First-principles data

crystal & space group & case & method & remark & result & experiment \\
\hline
TiSiC2 & P3m1 & -1% biaxial strain in the (11-20) plane & DFT (PBEsol) & - & a 3.176 Å; c-axis length 20.83 Å; mass per unit volume 3.618 g/cc; mean nearest-neighbour distance 1.920 Å; smallest first-neighbour distance of titanium 1.963 Å; distance from titanium to the furthest atom in its first coordination sphere 2.072 Å & - \\
La2Cl3I3 & Amm2 & -1.5% uniaxial strain along [100] & PBE+D3(BJ) & - & a 9.309 Å; b 4.338 Å; c-axis length 12.35 Å; mass per unit volume 5.094 g/cc; mean nearest-neighbour distance 3.031 Å; smallest first-neighbour distance of iodine 3.267 Å & - \\
Ba3ZnCrO6 & R-3c & - & PBE+U & - & a 10.24 Å; c-axis length 11.22 Å & - \\
Sr$_{3}$Ti$_{2}$SnO$_{9}$ & P4/mmm & - & DFT (PBE) & - & a 4.006 Å; c-axis length 11.97 Å; mass per unit volume 5.370 g/cc; mean nearest-neighbour distance 2.140 Å; smallest first-neighbour distance of tin 2.003 Å; distance from tin to the furthest atom in its first coordination sphere 2.092 Å & - \\
Mg2VF8 & I-42m & - & PBE+U & - & a 4.733 Å; c-axis length 10.49 Å & - \\
dinickel boride (Ni$_{2}$B) & I4/mcm & +1% isotropic strain within the (110) plane & DFT (PBE) & - & a 4.981 Å; c-axis length 4.307 Å; mass per unit volume 7.970 g/cc; mean nearest-neighbour distance 2.135 Å; smallest first-neighbour distance of boron 2.128 Å; distance from boron to the furthest atom in its first coordination sphere 2.153 Å & unstrained Ni2B (CuAl2 type, I4/mcm): a = 4.993, c = 4.249 Å, density = 7.9 g/cm³ \\
LiInOTe & Pmm2 & -1.6% isotropic strain within the (001) plane & DFT (LDA) & - & a 3.648 Å; b 3.997 Å; c-axis length 5.504 Å; mass per unit volume 5.490 g/cc; mean nearest-neighbour distance 2.247 Å; smallest first-neighbour distance of oxygen 2.078 Å & - \\
PtMoTe$_{4}$ & P-6m2 & -2% isotropic strain within the (0001) plane & rev-vdW-DF2 & - & a 3.575 Å; c-axis length 13.62 Å; mass per unit volume 8.829 g/cc; mean nearest-neighbour distance 2.732 Å; smallest first-neighbour distance of platinum 2.725 Å; distance from platinum to the furthest atom in its first coordination sphere 2.725 Å & - \\
Hf$_{2}$ZrS$_{2}$Se$_{4}$ & - & sheet, uniaxial strain ε$_{yy}$ = +1.5%, y in-plane and ⊥ shortest lattice vector & DFT (r2SCAN) & - & a 6.464 Å; b 11.40 Å; mean nearest-neighbour distance 2.608 Å; separation of the outermost nuclei along the surface normal 3.134 Å; smallest first-neighbour distance of sulfur 2.542 Å; distance from sulfur to the furthest atom in its first coordination sphere 2.579 Å & - \\
Ni2GaBi & Pmn21 & +0.8% biaxial strain in the (001) plane & DFT (PBE) & - & a 4.080 Å; b 6.278 Å; c-axis length 5.135 Å; mass per unit volume 10.00 g/cc; mean nearest-neighbour distance 2.541 Å; smallest first-neighbour distance of nickel 2.460 Å & - \\
Sn$_{3}$GeS$_{8}$ & - & sheet, uniaxial strain of +2% parallel to the shortest primitive vector & DFT (PBEsol) & - & a 3.652 Å; b 12.35 Å; mean nearest-neighbour distance 2.501 Å; separation of the outermost nuclei along the surface normal 3.022 Å; smallest first-neighbour distance of sulfur 2.389 Å; distance from sulfur to the furthest atom in its first coordination sphere 2.573 Å & - \\
HfRe$_{2}$ & P6$_{3}$/mmc & -0.75% isotropic strain within the (0001) plane & DFT (PBEsol) & - & a 5.185 Å; c-axis length 8.624 Å; mass per unit volume 18.23 g/cc; mean nearest-neighbour distance 2.714 Å; smallest first-neighbour distance of rhenium 2.519 Å; distance from rhenium to the furthest atom in its first coordination sphere 2.666 Å & unstrained HfRe2 (C14, P63/mmc): a = 5.239, c = 8.584 Å \\
CsRbCr$_{2}$F$_{10}$ & P2$_{1}$ & - & PBE+U & - & a 5.682 Å; b 11.00 Å; c-axis length 7.983 Å; lattice angle β of the conventional cell 90.10 deg & - \\
HfMo$_{2}$TiO$_{8}$ & Pm & 8 GPa & DFT (r2SCAN) & - & a 4.733 Å; b 2.924 Å; c-axis length 9.521 Å; mass per unit volume 6.884 g/cc; mean nearest-neighbour distance 1.949 Å; average of the 6 shortest interatomic distances from the Mo site 2.009 Å & - \\
TiSO$_{5}$ & Pnma & +0.8% isotropic strain within the (001) plane & DFT (PBEsol) & - & a 11.20 Å; b 5.297 Å; c-axis length 6.538 Å; mass per unit volume 2.739 g/cc; mean nearest-neighbour distance 1.563 Å; smallest first-neighbour distance of sulfur 1.464 Å & TiSO5 (Pnma): a = 10.953, b = 5.152, c = 6.426 Å (298 K, diffraction, on the paper's own axes); unstrained TiSO5 (orthorhombic, Pmn21): density = 2.96 g/cm³ \\
4H-SrMnO3 & P63/mmc & - & DFT (PBEsol) & not the ground state & a 5.422 Å; c-axis length 9.061 Å; mass per unit volume 5.486 g/cc; mean nearest-neighbour distance 2.048 Å; smallest first-neighbour distance of strontium 2.711 Å; distance from strontium to the furthest atom in its first coordination sphere 2.828 Å & a = 5.468, c = 9.105 Å (hexagonal, powder, XRD) \\
Hf2Zr3O10 & R-3m & at 5 GPa & DFT (PBE) & - & a 3.582 Å; c-axis length 43.88 Å; mass per unit volume 8.077 g/cc; mean nearest-neighbour distance 2.186 Å; smallest first-neighbour distance of zirconium 2.197 Å; distance from zirconium to the furthest atom in its first coordination sphere 2.209 Å & - \\
Sr$_{2}$Ga$_{3}$Al$_{5}$ & P2 & uniaxial strain ∥ [001]: -3.6% & DFT (PBEsol) & - & a 6.196 Å; b 6.307 Å; c-axis length 6.079 Å; mass per unit volume 4.103 g/cc; mean nearest-neighbour distance 2.715 Å; smallest first-neighbour distance of gallium 2.482 Å & - \\
CsFeW$_{2}$O$_{8}$ & P-3c1 & - & PBE+U & - & a 5.820 Å; c-axis length 16.80 Å & - \\
LiSr$_{2}$Ge$_{3}$ & Pnnm & uniaxial strain ∥ [010]: -3% & DFT (PBEsol) & - & a 11.09 Å; b 11.38 Å; c-axis length 4.583 Å; mass per unit volume 4.596 g/cc; mean nearest-neighbour distance 2.752 Å; smallest first-neighbour distance of lithium 2.733 Å & - \\
Ho$_{6}$Co$_{2}$In & Immm & - & DFT (PBE) & - & a 9.368 Å; b 9.562 Å; c-axis length 9.948 Å & - \\
caesium aluminate (CsAlO$_{2}$) & Fd-3m & - & DFT (PBEsol) & - & a 8.121 Å; mass per unit volume 4.760 g/cc; mean nearest-neighbour distance 2.160 Å; smallest first-neighbour distance of aluminum 1.758 Å; distance from aluminum to the furthest atom in its first coordination sphere 1.758 Å & a = 8.098 Å (diffraction) \\
Al3B5As8 & Pm & at 1.5 GPa & PBE+D3(BJ) & - & a 6.149 Å; b 3.272 Å; c-axis length 12.70 Å; mass per unit volume 4.796 g/cc; mean nearest-neighbour distance 2.068 Å; smallest first-neighbour distance of arsenic 2.002 Å & - \\
Ag$_{2}$TaNbO$_{6}$ & R3 & - & DFT (PBE) & - & a 5.569 Å; c-axis length 13.98 Å; mass per unit volume 7.768 g/cc; mean nearest-neighbour distance 2.033 Å; smallest first-neighbour distance of niobium 1.925 Å; distance from niobium to the furthest atom in its first coordination sphere 2.110 Å & - \\